When Hf2MoSe3Te3 (space group P3m1) is calculated with vdW-DF3-opt1, the DOS within ~0.2 eV of E_F is 0.305 states/eV per atom.

When rhombohedral MoCo3Si4 (space group No. 146) (+0.5% (0001) biaxial strain) is calculated with r²SCAN, the DOS within ~0.2 eV of E_F is 0.700 states/eV per atom, the strain energy E_s is 0.666 meV per atom and the average in-plane stress (tensile positive) is 1.674 GPa.

When MnNi2Al4 (space group R-3m) (on the lattice of MnPt2Al4) is calculated with r2SCAN+rVV10, the DOS within ~0.2 eV of E_F is 0.329 states/eV per atom, the near-E_F spin polarization is 23.66 % and the highest spin magnetic moment among all atomic sites is 3.638 μ_B.

We ran PBEsol on cubic V3Si (+1.5% shear deformation between [110] and [001]) and found that its computed band-gap energy is 0.00 eV. As measured, unstrained V3Si (Pm-3n) has a band gap of 0 eV (a metal, no gap).

When monoclinic C6H9N3S2 (space group No. 4) (-1.5% (001) biaxial strain) is calculated with rVV10, the strain energy E_s is 0.221 meV per atom and the average in-plane stress (tensile positive) is -0.249 GPa.

When trigonal NbW3S3Se5 (space group No. 156) (+2% (0001) biaxial strain) is calculated with r2SCAN+D3(BJ), the DOS within ~0.4 eV of E_F is 0.234 states/eV per atom, the strain energy E_s is 11.86 meV per atom and the average in-plane stress (tensile positive) is 4.759 GPa.

We ran PET-OMat-S (machine-learned potential) on Li2SnGeS4 (space group Cm) and found that its E_form is -0.79 eV/atom.

We ran r²SCAN on Zn3InAlSe6 (space group R3) and found that its volume is 24.8 Å³ per atom.

When orthorhombic La2S2Te (space group No. 71) is calculated with HSE06, the computed min. direct gap is 3.020 eV.

When orthorhombic Ta3O8 (space group No. 51) (-1.5% uniaxial deformation along [010]) is calculated with r²SCAN, the a-axis lattice constant is 16.88 angstrom, the cell parameter along the b axis is 3.825 angstrom, the unit-cell parameter c is 9.057 angstrom, the mass density is 7.618 g/cm³, the mean nearest-neighbor separation is 1.943 angstrom and the shortest bond length from O to its first coordination sphere is 1.901 angstrom. Measurements on Ta3O8 (Pmma) find a = 16.702, b = 3.84, c = 8.929 Å (diffraction, on the paper's own axes).

We ran rSCAN on rhombohedral Mn3WO6 (space group No. 148) (-1.5% uniaxial deformation along [11-20]) (remark: not the ground state) and found that its volume is 11.7 Å³ per atom. In the lab, unstrained Mn3WO6 (R-3) shows a volume of 11.96 Å³/atom (diffraction).

We ran vdW-DF on rhombohedral GaAl3BP5 (space group No. 160) (fixed GaAl3BAs5 cell) and found that its computed min. direct gap is 0.876 eV.

We ran SG4 on trigonal Ga6N3PAs2 (space group No. 156) (remark: doubtful: it includes the strain energy of another functional's geometry) and found that its E_form is -0.11 eV/atom.

We ran PBEsol+DMFT on monoclinic CuSiS2Se (space group No. 12) (+3.6% (001) biaxial strain) and found that its largest persistent d-electron local moment in the paramagnet is 0.077 μ_B, its max. instantaneous d moment is 0.457 μ_B and its mass enhancement m*/m is 1.043.

We ran rSCAN on tetragonal Sr2Ca2Sb2Te (space group No. 139) and found that its E_form is -1.14 eV/atom.

We ran v2-sregTM on orthorhombic TaNbCr2Mo2 (space group No. 44) and found that its DOS within ~0.2 eV of E_F is 1.078 states/eV per atom.